Computed values

Q: What does PBE+D3 give for the (10-10) surface of wurtzite ZnO [P63mc] (11.4 Å film)?
A: The ionization energy is 5.8 eV.
In the lab, it shows an ionisation energy of 7.82 eV ((10-10) face).

Q: What does PBE0@PBE give for the (001) LiH surface [Fm-3m] (10.1 Å thick layer)?
A: The ionization energy is 5.1 eV.

Task: estimate the HSE06@PBE result for the (11-20) Al2GaP2As surface [P3m1] (3.9 Å thick layer).
Answer: ionization energy 6.3 eV

Q: What does HSE06@PBE give for a nanosheet of W2MoTeS3Se2 (remark: doubtful)?
A: The ionization energy is 5.2 eV.

Task: estimate the HSE06@PBE result for the (010) surface of SnGeS2 [Cm] (5.8 Å film).
Answer: ionization energy 4.3 eV

Q: What does HSE06 give for a sheet of GeBi2S2Te2 [R3m] (1 layer) (remark: doubtful: the step to a band edge, which was taken from another method's bands, may not hold here)?
A: The ionization energy is 5.4 eV.

Task: estimate the HSE06@PBE result for the (010) ordered Sn0.5Ge0.5O2 surface [Cmmm] (9.8 Å thick layer).
Answer: ionization energy 8.5 eV

Task: estimate the PBE+D3 result for a nanosheet of GaS.
Answer: ionization energy 6.4 eV